First-principles data

According to DFT-PBEsol, CdHg2S3 [Imm2, no. 44] has a density of 6.676 g/cm3, an average nearest-neighbour interatomic distance of 2.535 Å, an a-axis lattice constant of 4.155 Å, a lattice parameter b of 12.45 Å, a cell parameter along the c axis of 5.864 Å and an average of the 4 shortest interatomic distances from the S site of 2.542 Å.
According to r2SCAN+D3(BJ), Ga4Se3Te [P-3m1, no. 164] (P-3m1 ordering, 0% unlike pairs) has a density of 5.150 g/cm3, an average nearest-neighbour interatomic distance of 2.470 Å, an a-axis lattice constant of 3.837 Å and a cell parameter along the c axis of 32.55 Å.
According to DFT-PBEsol, Hg4SSe3 [Pm] has a density of 7.906 g/cm3, an average nearest-neighbour interatomic distance of 2.604 Å, an a-axis lattice constant of 7.030 Å, a lattice parameter b of 4.298 Å, a cell parameter along the c axis of 7.447 Å and a lattice parameter β (conventional cell) of 90.03 degrees.
According to DFT-PBEsol, Cd5S3Se2 [R-3m] has a density of 6.525 g/cm3, an average nearest-neighbour interatomic distance of 2.738 Å, an a-axis lattice constant of 3.882 Å, a cell parameter along the c axis of 47.75 Å and an average of the 6 shortest interatomic distances from the Cd site of 2.749 Å.
According to DFT-r2SCAN, spinel CdLu2S4 ((001) plane strained biaxially by -0.8%) has a density of 5.809 g/cm3, an average nearest-neighbour interatomic distance of 2.585 Å, a smallest first-neighbour distance of lutetium of 2.674 Å, a maximum first-shell Lu–neighbour separation r_max of 2.683 Å and a (001) out-of-plane strain of 1.009 %. In experiments on unstrained CdLu2S4 (spinel, Fd-3m), the density is 5.91 g/cm³ (X-ray density).
According to DFT-PBEsol, Ga4AlNAs4 [R3m] has a density of 5.032 g/cm3, an average nearest-neighbour interatomic distance of 2.300 Å, an a-axis lattice constant of 3.867 Å, a cell parameter along the c axis of 47.36 Å and an average of the 4 shortest interatomic distances from the N site of 2.198 Å.
According to DFT-PBEsol, NbO4Zr [P-4m2, no. 115] has a density of 6.431 g/cm3, an average nearest-neighbour interatomic distance of 2.058 Å, an a-axis lattice constant of 3.559 Å, a cell parameter along the c axis of 5.060 Å and an average of the 4 shortest interatomic distances from the Nb site of 2.042 Å.
At the PBE+D3(BJ) level, HfPtS2Se2 [P3m1] shows a density of 7.507 g/cm3, an average nearest-neighbour interatomic distance of 2.529 Å, an a-axis lattice constant of 3.661 Å, a cell parameter along the c axis of 11.35 Å and an average of the 6 shortest interatomic distances from the Hf site of 2.554 Å.
At the DFT-r2SCAN level, CGeHf2 [Imm2, no. 44] shows a density of 12.00 g/cm3, an average nearest-neighbour interatomic distance of 2.337 Å, an a-axis lattice constant of 3.182 Å, a lattice parameter b of 7.596 Å and a cell parameter along the c axis of 5.057 Å.
At the DFT (LDA) level, corundum-type indium oxide shows a density of 7.450 g/cm3, an average nearest-neighbour interatomic distance of 2.110 Å, an a-axis lattice constant of 5.462 Å, a cell parameter along the c axis of 14.37 Å and an average of the 6 shortest interatomic distances from the In site of 2.173 Å. Experimentally, In2O3 (R-3c) has a density of 7.31 g/cm³ (rhombohedral, calculated from the unit cell) and a = 5.487, c = 14.51 Å (α, corundum).
At the DFT-PBEsol level, C2InMgP2 [Pmm2, no. 25] shows a density of 3.758 g/cm3, an average nearest-neighbour interatomic distance of 1.956 Å, an a-axis lattice constant of 2.591 Å, a lattice parameter b of 5.376 Å, a cell parameter along the c axis of 7.142 Å and an average of the 3 shortest interatomic distances from the P site of 2.331 Å.
According to r2SCAN+rVV10, Hf3Pb3C4Ge2 [P3m1] has a density of 9.462 g/cm3, an average nearest-neighbour interatomic distance of 2.284 Å, an a-axis lattice constant of 3.606 Å, a cell parameter along the c axis of 21.04 Å and an average first-shell bond length around the Hf site of 2.167 Å.
At the DFT-PBEsol level, zinc blende ZnSe [F-43m, no. 216] shows a density of 5.373 g/cm3, an average nearest-neighbour interatomic distance of 2.438 Å, an a-axis lattice constant of 5.630 Å and an average of the 4 shortest interatomic distances from the Se site of 2.438 Å. As measured, ZnSe (F-43m) has a density of 5.27 g/cm³ (zincblende) and a = 5.667 Å (cubic).
According to DFT-r2SCAN, YScGa2N4 [Cm] has a density of 5.881 g/cm3, an average nearest-neighbour interatomic distance of 2.103 Å, an a-axis lattice constant of 10.46 Å, a lattice parameter b of 3.124 Å, a cell parameter along the c axis of 5.715 Å and a lattice parameter β (conventional cell) of 95.47 degrees.
At the DFT-r2SCAN level, GeBi2S2Te2 [I-4m2] shows a density of 6.427 g/cm3, an average nearest-neighbour interatomic distance of 2.889 Å, an a-axis lattice constant of 5.899 Å, a cell parameter along the c axis of 12.03 Å and an average of the 6 shortest interatomic distances from the Bi site of 2.958 Å.
According to rVV10, MoNbSSe3 [P3m1, no. 156] has a density of 5.909 g/cm3, an average nearest-neighbour interatomic distance of 2.565 Å, an a-axis lattice constant of 3.396 Å, a cell parameter along the c axis of 12.88 Å and an average of the 6 shortest interatomic distances from the Nb site of 2.619 Å.
At the DFT-PBEsol level, spinel cadmium aluminum selenide shows a density of 5.051 g/cm3, an average nearest-neighbour interatomic distance of 2.572 Å, an a-axis lattice constant of 10.82 Å and an average of the 6 shortest interatomic distances from the Al site of 2.568 Å. In the lab, it shows a density of 5.13 g/cm³ (spinel, metastable high-pressure phase, X-ray density) and a = 10.77 Å (spinel, high-pressure phase, made at 4.5 GPa and 400 C).
At the r2SCAN+D3(BJ) level, rock salt germanium carbide shows a density of 6.928 g/cm3, an average nearest-neighbour interatomic distance of 2.165 Å, an a-axis lattice constant of 4.329 Å and a d_min(Ge–any atom) of 2.165 Å.
At the DFT-PBEsol level, NaCl-type cesium iodide ((001) plane strained biaxially by -1.5%) shows a density of 3.969 g/cm3, an average nearest-neighbour interatomic distance of 3.765 Å, a smallest first-neighbour distance of cesium of 3.765 Å, a maximum first-shell Cs–neighbour separation r_max of 3.834 Å and a (001) out-of-plane strain of 0.318 %. Experimentally, unstrained CsI (CsCl type, Pm-3m) has a density of 4.51 g/cm³.
At the DFT-PBEsol level, O6SnSr2Zr [P4/mmm, no. 123] shows a density of 5.837 g/cm3, an average nearest-neighbour interatomic distance of 2.202 Å, an a-axis lattice constant of 4.102 Å, a cell parameter along the c axis of 8.135 Å and an average of the 6 shortest interatomic distances from the Sn site of 2.038 Å.
At the DFT-PBEsol level, LiSi2 [I4/mcm, no. 140] shows a density of 2.560 g/cm3, an average nearest-neighbour interatomic distance of 2.447 Å, an a-axis lattice constant of 5.982 Å, a cell parameter along the c axis of 4.577 Å and an average of the 10 shortest interatomic distances from the Li site of 2.498 Å.
According to DFT-PBEsol, Bi2ClErO4 [P4/mmm, no. 123] has a density of 8.762 g/cm3, an average nearest-neighbour interatomic distance of 2.376 Å, an a-axis lattice constant of 3.829 Å, a cell parameter along the c axis of 8.851 Å and an average of the 8 shortest interatomic distances from the Er site of 2.352 Å. In the lab, Bi2ClErO4 (P4/mmm) shows a = 3.841, c = 8.877 Å (diffraction).
At the DFT-r2SCAN level, Ce3HfO8 [P4/mmm, no. 123] shows a density of 7.948 g/cm3, an average nearest-neighbour interatomic distance of 2.295 Å, an a-axis lattice constant of 3.763 Å, a cell parameter along the c axis of 10.72 Å and an average of the 8 shortest interatomic distances from the Hf site of 2.245 Å.
According to DFT (LDA), Al2CoCu [P4/mmm, no. 123] has a density of 6.244 g/cm3, an average nearest-neighbour interatomic distance of 2.455 Å, an a-axis lattice constant of 2.818 Å, a cell parameter along the c axis of 5.907 Å and an average of the 8 shortest interatomic distances from the Cu site of 2.534 Å.
At the DFT-PBE level, AlLi2O4Sc [P-3m1, no. 164] shows a density of 2.735 g/cm3, an average nearest-neighbour interatomic distance of 1.835 Å, an a-axis lattice constant of 3.062 Å, a cell parameter along the c axis of 11.21 Å and an average of the 2 shortest interatomic distances from the Li site of 1.766 Å.
At the DFT-PBE level, γ′-CFe4 [Pm-3m, no. 221] (AFM stacking of FM (111) layers) shows a density of 7.223 g/cm3 and an average nearest-neighbour interatomic distance of 2.042 Å.
At the DFT-PBE level, BiClMn2 [P3m1, no. 156] (under an applied pressure of 6 GPa) shows a density of 7.928 g/cm3, an average nearest-neighbour interatomic distance of 2.676 Å, a smallest first-neighbour distance of bismuth of 2.886 Å, a maximum first-shell Bi–neighbour separation r_max of 2.886 Å and a volumetric strain of -22.16 %.
According to PBE+D3(BJ), BrIn2Sb [P-6m2, no. 187] (under an applied pressure of 3 GPa) has a density of 7.038 g/cm3, an average nearest-neighbour interatomic distance of 3.002 Å, a smallest first-neighbour distance of antimony of 3.146 Å, a maximum first-shell Sb–neighbour separation r_max of 3.146 Å and a volumetric strain of -37.65 %.
At the DFT-PBE level, Hg4SSe2Te [P3m1] shows a density of 7.417 g/cm3, an average nearest-neighbour interatomic distance of 2.694 Å, an a-axis lattice constant of 4.454 Å, a cell parameter along the c axis of 14.59 Å and an average of the 4 shortest interatomic distances from the Hg site of 2.733 Å.
At the DFT-PBE level, CuH2HgO2 [P-4m2, no. 115] shows a density of 7.112 g/cm3, an average nearest-neighbour interatomic distance of 1.475 Å, an a-axis lattice constant of 4.872 Å, a cell parameter along the c axis of 2.933 Å and an average of the 4 shortest interatomic distances from the Hg site of 2.456 Å.
At the DFT-PBE level, MoSeTe [Pmn21] shows a density of 7.695 g/cm3, an average nearest-neighbour interatomic distance of 2.593 Å, an a-axis lattice constant of 3.397 Å, a lattice parameter b of 5.821 Å, a cell parameter along the c axis of 6.602 Å and an average of the 6 shortest interatomic distances from the Mo site of 2.630 Å.
According to DFT (LDA), Ti4GeSi3 [R3] has a density of 4.901 g/cm3, an average nearest-neighbour interatomic distance of 2.564 Å, an a-axis lattice constant of 6.768 Å, a cell parameter along the c axis of 8.926 Å and an average of the 13 shortest interatomic distances from the Ti site of 2.814 Å.